Simulation summary

Re8CrFeSi6 in I-42m
functional: r2SCAN
ΔEf: -0.15 eV per atom

SrCa5Ir2O12 in P1
functional: MACE-MPA-0 (machine-learned potential)
ΔEf: -2.27 eV per atom

Co4Cu in P-6m2
functional: MACE-MPA-0 (machine-learned potential)
ΔEf: 0.05 eV per atom

RuPdGaAl in F-43m
functional: HSE06
ΔEf: -0.80 eV per atom

SrPdIn4 in Cmcm
functional: PBEsol
ΔEf: -0.49 eV per atom

Nb4Pt5 in I4/mmm
functional: r2SCAN
ΔEf: -0.54 eV per atom

Cs4Ag2PAs in Amm2
functional: MACE-MPA-0 (machine-learned potential)
ΔEf: -0.33 eV per atom

K2SCl6 in Fm-3m
functional: HSE06
ΔEf: -0.96 eV per atom

Ga2TeS5 in P1
functional: PBEsol
ΔEf: -0.37 eV per atom

MgMn2Cl6 in C2/m
functional: LDA
remark: not the ground state; doubtful: it includes the strain energy of another functional's geometry
ΔEf: -1.49 eV per atom

Y3Ni2Si2 in Immm
functional: HSE06
remark: doubtful: it includes the strain energy of another functional's geometry
ΔEf: -0.75 eV per atom

SrCuZnGe2 in P4/nmm
functional: LDA
remark: doubtful: it includes the strain energy of another functional's geometry
ΔEf: -0.35 eV per atom

Ca2BiF in P4/nmm
functional: SCAN+rVV10
remark: doubtful: it includes the strain energy of another functional's geometry
ΔEf: -2.18 eV per atom

Hf2Pd2Au in Cmcm
functional: OFR2
remark: doubtful: it includes the strain energy of another functional's geometry
ΔEf: -0.72 eV per atom

TiNbCAs in P-3m1
functional: MS0
remark: doubtful: it includes the strain energy of another functional's geometry
ΔEf: -0.83 eV per atom

BaSn2O3 in C2/c
functional: r2SCAN+D3(BJ)
ΔEf: -2.01 eV per atom

Sc5AsSe5 in C2/m
functional: r2SCAN+D3(BJ)-ATM+SOC
remark: doubtful: it includes the strain energy of another functional's geometry
ΔEf: -1.94 eV per atom

RhPdZnGa in P4mm
functional: LDA
remark: doubtful: it includes the strain energy of another functional's geometry
ΔEf: -0.61 eV per atom

PbCd3Se2S2 in Cm
functional: N12
ΔEf: -0.46 eV per atom

TaNi4Ga in C2/m
functional: vdW-DF2
remark: doubtful: it includes the strain energy of another functional's geometry
ΔEf: -0.15 eV per atom

Pt2Fe3Si2 in C2/m
functional: r2SCAN+rVV10
remark: doubtful: it includes the strain energy of another functional's geometry
ΔEf: -0.34 eV per atom

LuHCl in R-3m
functional: vdW-DF-cx
remark: doubtful: it includes the strain energy of another functional's geometry
ΔEf: -1.47 eV per atom

Hf4Ta3C7 in C2/m
functional: PET-MAD-S 1.6 (machine-learned potential)
ΔEf: -0.98 eV per atom

ZrIrAs in P-62m
functional: PBEsol
ΔEf: -0.89 eV per atom

SrNi2Ga2 in I4/mmm
functional: HSE06
remark: doubtful: it includes the strain energy of another functional's geometry
ΔEf: -0.36 eV per atom

FrAgS in Cmcm
functional: r2SCAN
ΔEf: -0.79 eV per atom

TlInCl6 in C2
functional: r2SCAN+D3(BJ)
ΔEf: -1.17 eV per atom

KNa4I5 in I4/mmm
functional: r2SCAN
ΔEf: -1.63 eV per atom

Cu2HgSnTe4 in I-42m
functional: HSE06
ΔEf: -0.28 eV per atom

BaTaNb3O6 in I4/mmm
functional: vdW-DF-C09
remark: doubtful: it includes the strain energy of another functional's geometry
ΔEf: -2.76 eV per atom

RhGa3 in P4_2/mnm
functional: N12
remark: doubtful: it includes the strain energy of another functional's geometry
ΔEf: -0.50 eV per atom
experiment: formation enthalpy -179 kJ/mol (by direct synthesis calorimetry)

potassium dichloroiodate (KICl2) in P6_3/mmc
functional: LDA
ΔEf: -1.44 eV per atom